Task: estimate the DFT-PBE result for Ni2MnAl (P4/mmm).
Answer: density of states N(E) averaged over approximately EF ± 0.4 eV 0.553 states/eV per atom, spin polarisation of the electronic states near the Fermi level -35.63 % and max. atomic spin moment ms 3.217 μB

Q: What does DFT (r2SCAN) give for cadmium on the indium site in orthorhombic Ga5In2P7 (Imm2, No. 44) (on 1 of 4 sublattice sites) (remark: doubtful: it includes the strain energy of another functional's geometry)?
A: The energy of substitution is 1.10 eV.

Task: estimate the DFT-PBE result for the neutral vacancy in hexagonal close-packed Os (supercell of 36 atoms).
Answer: density of states N(E) averaged over approximately EF ± 0.4 eV 0.664 states/eV per atom

Task: estimate the rev-vdW-DF2 result for the (1 0 0) facet of orthorhombic TiNb (Cmmm, No. 65) (d_slab = 9.7 Å) (remark: doubtful: it includes the strain energy of another functional's geometry).
Answer: surface energy σ 2.17 J/m2

Task: estimate the MACE-MPA-0 (machine-learned potential) result for perovskite TiYO3 (Pnma, No. 62).
Answer: ΔEf -3.36 eV atom⁻¹

Q: What does revPBE give for trigonal AlGaN2 (P3m1, No. 156) (+2% biaxial strain in the (0001) plane)?
A: The calculated largest energy gap near the Fermi level is 2.545 eV and the calculated energy separation between the highest filled and lowest empty states is 2.545 eV.

Task: estimate the DFT (r2SCAN) result for the (010) surface of InGaAlAs3 (Imm2) (8.2 Å film).
Answer: surface energy σ 0.69 J/m2

Task: estimate the PET-OMat-S+D3(BJ) (machine-learned potential) result for HfSn2S6 (C2/m) (remark: without LO-TO splitting).
Answer: highest-frequency Γ mode without LO–TO splitting 332 1/cm

Task: estimate the hybrid DFT (HSE06) result for orthorhombic AgNO2 (Imm2, No. 44).
Answer: calculated largest energy gap near the Fermi level 2.747 eV and calculated energy separation between the highest filled and lowest empty states 2.747 eV

Task: estimate the DFT-PBEsol result for a neutral vacant nitrogen site (site 1 of 8) in monoclinic GeSi5N8 (Pm, No. 6) (supercell of 28 atoms).
Answer: avg. 1NN radial relaxation around the defect (+ outward, − inward) -0.087 Å and largest host-atom relaxation distance 0.201 Å

Task: estimate the DFT-PBE result for a neutral vacant oxygen site (site 2 of 2) in rhombohedral Mg2GeSiO6 (R3, No. 146) (40-atom simulation cell, with respect to the elemental phases).
Answer: E_form 4.81 eV

Q: What does DFT-PBEsol give for the (0001) surface of ilmenite-type ZnTiO3 (R-3) (9.2 Å film)?
A: The average nearest-neighbor distance is 1.890 Å, the geometric slab thickness excluding atomic radii is 7.215 Å and the minimum nearest-neighbour distance is 1.855 Å.

Q: What does hybrid DFT (HSE06) give for the (0 0 1) facet of tetragonal MgH2 (d_slab = 9.0 Å)?
A: The calculated Eg^dir is 5.073 eV.

Task: estimate the DFT-PBE result for Ti3Ta3Ru4Cu2 (P-3m1).
Answer: density of states N(E) averaged over approximately EF ± 0.4 eV 0.621 states/eV per atom

Q: What does DFT-PBEsol give for L10 PtCo?
A: The density of states N(E) averaged over approximately EF ± 0.2 eV is 1.106 states/eV per atom, the Fermi velocity averaged over the Fermi surface is 3.873 10⁵ m/s, the spin polarisation of the electronic states near the Fermi level is -61.74 % and the max. atomic spin moment ms is 1.828 μB.
In the lab, it shows an ordered moment of 1.7 μB (for Co, on a powder).

Q: What does DFT-PBE give for Ge substituting for Sb in B2SbAs (P-4m2) (1 in 8) (remark: doubtful)?
A: The energy of substitution is -0.27 eV.